First-principles data

Hg2Ga (P-62m, hexagonal) by SevenNet-l3i5 (machine-learned potential) -> formation energy per atom 0.1 eV atom⁻¹
Ge2As2STe4 (Cm) by PBE -> formation energy per atom 0.0 eV atom⁻¹
ordered W0.75Mo0.25Te2 (Pm, monoclinic) by PBE+D3(BJ) -> formation energy per atom -0.1 eV atom⁻¹
Si2GeSn (P3m1) by PBE -> formation energy per atom 0.1 eV atom⁻¹
Hf3ZrCN3 (I4mm, tetragonal) by LDA (remark: doubtful: it includes the strain energy of another functional's geometry) -> formation energy per atom -1.9 eV atom⁻¹
cubic CaTiO3 (Pm-3m, cubic), initial space group Cmmm by PBEsol (remark: doubtful: it includes the strain energy of another functional's geometry) -> formation energy per atom -3.2 eV atom⁻¹; vs experiment: CaTiO3 (Pnma): formation enthalpy = -1661 kJ/mol (298 K, Kubaschewski's thermochemical tables)
TaNbO5 (P2/m, monoclinic) by r2SCAN -> formation energy per atom -3.0 eV atom⁻¹
RuCo2Si6 (P-3m1) by rev-vdW-DF2 -> formation energy per atom -0.4 eV atom⁻¹
Sm2Mn15Ni2 (R-3m) by PBE -> formation energy per atom 0.0 eV atom⁻¹
Co2NiSi6 (I4/mmm, tetragonal) by revPBE -> formation energy per atom -0.4 eV atom⁻¹
ordered Zr0.5Ti0.5Te0.75Se1.25, nanosheet by PBE -> formation energy per atom -1.0 eV atom⁻¹
InGa5PAs5 (P3m1, trigonal) by r2SCAN (remark: doubtful: it includes the strain energy of another functional's geometry) -> formation energy per atom -0.4 eV atom⁻¹
Hf5CN4 (R-3m, rhombohedral) by revPBE (remark: doubtful: it includes the strain energy of another functional's geometry) -> formation energy per atom -1.5 eV atom⁻¹
TlAlP2 (R3m, rhombohedral) by PBEsol -> formation energy per atom -0.1 eV atom⁻¹
ZrW2MoSe8 (P-6m2, hexagonal) by PBE+D3(BJ) -> formation energy per atom -0.7 eV atom⁻¹
TaTi3Si4 (Pmmm, orthorhombic) by LAK (remark: doubtful: it includes the strain energy of another functional's geometry) -> formation energy per atom -0.4 eV atom⁻¹